compound	symmetry	case	theory	remark	volume per atom [Å³/atom]	experiment
ordered Ge₀.₁₂₅Si₀.₈₇₅	#146	-	PET-OMat-S (machine-learned potential)	-	18.8	-
B3Al2Sb5	I-4m2	-	DFT (PBE)	-	22.8	-
TiSnS₄	#156	-	SevenNet-0+D3(BJ) (machine-learned potential)	-	20.5	-
zinc-blende ZnSe	#216	+1% biaxial strain in the (001) plane	RPBE+D3	-	23.0	unstrained ZnSe (F-43m): volume = 22.55 Å³/atom (diffraction)
Tb₅Fe₄Sb₄	#160	-	DFT (PBE)	-	22.6	-
PbCdSeTe	#160	at 4 GPa	PET-OMat-S (machine-learned potential)	-	27.2	-
Ti₃MoN₂	#44	+1.5% uniaxial strain along [010]	DFT (LDA)	-	12.0	-
ordered BiSI₀.₅Cl₀.₅	#31	-	r2SCAN+D3(BJ)	-	28.3	-
Ta2AsP	Imm2	-	PET-OMAD-S (machine-learned potential)	-	16.3	-
Cu2NCl	P-4m2	-	SevenNet-l3i5 (machine-learned potential)	doubtful: it relaxed to a cell whose proportions differ from the given one's by over 8%	15.5	-
Mg₂HfO₄	#74	-	DFT (LDA)	-	11.4	-
TlGaSeTe	#160	-	PBE+D3(BJ)	-	30.0	-
wurtzite MgO	-	at 3 GPa	SCAN	-	10.7	MgO (Fm-3m) at ambient pressure: volume = 9.28 Å³/atom (77 K, diffraction)
bct Sn	#139	-	GFN1-xTB (tight binding)	doubtful: it relaxed to a cell whose proportions differ from the given one's by over 8%	20.1	volume = 29.51 Å³/atom (diffraction)
NiFe	#12	-1.5% biaxial strain in the (001) plane	SevenNet-l3i5 (machine-learned potential)	-	11.3	unstrained NiFe (P4/mmm): volume = 11.49 Å³/atom (diffraction)
ordered NiSi₀.₂₅Ge₀.₇₅	#31	+2% uniaxial strain along [001]	DFT (LDA)	-	12.5	-